Computed values

DFT (PBEsol) predicts that NbSiO4 (I41md) has a V/N of 9.7 Å3/atom.

SevenNet-0 (machine-learned potential) predicts that TiIn intermetallic (#123) (uniaxial strain ε = +0.75% along [100]) has a V/N of 19.2 Å3/atom.

r2SCAN meta-GGA gives delafossite CuInO2 (#166) (uniaxial strain ε = -3% along [0001]) a V/N of 13.7 Å3/atom. Experiment gives unstrained CuInO2 (R-3m) a volume of 13.60 Å³/atom (diffraction).

DFT (PBE) predicts that SnSi5C6 (#156) (-2.4% isotropic strain within the (0001) plane) has a V/N of 10.9 Å3/atom.

MACE-MPA-0 (machine-learned potential) gives CaHfPd4P4 (C2/m) (+1% uniaxial strain along [010]) a V/N of 16.3 Å3/atom.

SevenNet-l3i5 (machine-learned potential) predicts that Cs2Se3 (cesium selenide) (#36) (remark: doubtful: it relaxed to a cell whose proportions differ from the given one's by over 8%) has a V/N of 40.8 Å3/atom. Experiment gives it a volume of 37.86 Å³/atom (diffraction).

DFT (PBE) predicts that In2AlP2As (#44) (uniaxial strain ε = -1% along [010]) has a V/N of 25.4 Å3/atom.

EAM (force field) predicts that AgCu2 intermetallic (#164) has a V/N of 14.1 Å3/atom.

DFT-LDA gives Sn4PbGe3 (P3m1) a V/N of 30.4 Å3/atom.

PET-OMat-S (machine-learned potential) predicts that BaYMn2O5 (P4/mmm) (-1.2% uniaxial strain along [001]) (remark: not the ground state) has a V/N of 13.6 Å3/atom. As measured, unstrained BaYMn2O5 (P4/nmm) has a volume of 13.08 Å³/atom (diffraction).

r2SCAN meta-GGA gives KLaHfTiO6 (#216) a V/N of 12.8 Å3/atom.

SevenNet-0 (machine-learned potential) predicts that Na6PBi (#166) (+1.2% isotropic strain within the (0001) plane) has a V/N of 25.8 Å3/atom.

GFN1-xTB (tight binding) predicts that TiS2 (titanium sulfide) (#194) has a V/N of 17.1 Å3/atom. In experiments on TiS2 (C2/m), the volume is 39.12 Å³/atom (diffraction).

GFN1-xTB (tight binding) predicts that PdNi3Si4 (Pm) (+2.4% uniaxial strain along [001]) (remark: doubtful: it relaxed to a cell whose proportions differ from the given one's by over 8%) has a V/N of 14.5 Å3/atom.

GFN1-xTB (tight binding) predicts that PbGa2O4 (lead gallium oxide) (#9) (-1.5% isotropic strain within the (001) plane) has a V/N of 17.2 Å3/atom. As measured, unstrained PbGa2O4 (P1) has a volume of 15.07 Å³/atom (diffraction).

DFT (PBE) predicts that ordered Zn0.5Cd0.5Sn2O3 (#8) has a V/N of 18.1 Å3/atom.

PET-MAD-S 1.6 (machine-learned potential) gives Mg10Al3Cd (Cm) a V/N of 21.4 Å3/atom.

DFT (PBEsol) gives Pb3ZrTi2O9 (lead zirconium titanium oxide) (#25) a V/N of 13.3 Å3/atom.

DFT (PBE) predicts that ordered Cd0.5Hg0.5S0.5Te0.5 (#160) (at p = 1 GPa) has a V/N of 30.8 Å3/atom.

vdW-DF-cx predicts that rhombohedral BaTiO3 has a V/N of 12.8 Å3/atom. Measurements on it find a volume of 12.84 Å³/atom (diffraction).

DFT (PBEsol) gives KInS2 (R-3m) a V/N of 23.5 Å3/atom. Experiment gives KInS2 (C2/c) a volume of 27.91 Å³/atom (diffraction).

DFT-LDA predicts that Cd3Sn2CuO6 (P4mm) has a V/N of 14.5 Å3/atom.

DFT (PBE) predicts that ordered Sn0.25Ge0.375Si0.375 (#8) has a V/N of 25.3 Å3/atom.

PET-OMat-S (machine-learned potential) gives Ti2PdNiSi4 (titanium palladium nickel silicide) (#6) (at p = 3 GPa) a V/N of 14.0 Å3/atom.

DFT-LDA predicts that hcp Cd (#194) has a V/N of 19.8 Å3/atom. As measured, it has a volume of 21.59 Å³/atom (diffraction).

DFT-LDA gives ordered Cd0.5Zn0.5Se0.5Te0.5 (#160) a V/N of 27.4 Å3/atom.

rigid-ion Morse (force field) predicts that MgZnO2 (P-4m2) (+0.75% biaxial strain in the (001) plane) has a V/N of 11.9 Å3/atom.

PET-MAD-S 1.6 (machine-learned potential) predicts that AgLiSb2F12 (#166) (at p = 5 GPa) has a V/N of 15.4 Å3/atom.

DFT (PBEsol) predicts that Ti7C3N4 (#107) (+2% isotropic strain within the (001) plane) has a V/N of 9.9 Å3/atom.

DFT (PBEsol) gives ordered In0.5Ga0.25Al0.25As (#25) (+2.4% isotropic strain within the (010) plane) a V/N of 26.3 Å3/atom.

DFT (PBEsol) predicts that L12 Fe3Ga (spins antiparallel between neighbouring (111) planes) has a V/N of 11.5 Å3/atom. Experimentally, Fe3Ga (Pm-3m) has a volume of 12.67 Å³/atom (diffraction).

PET-OMat-S (machine-learned potential) gives IrNi2Cu2 intermetallic (#166) a V/N of 12.2 Å3/atom.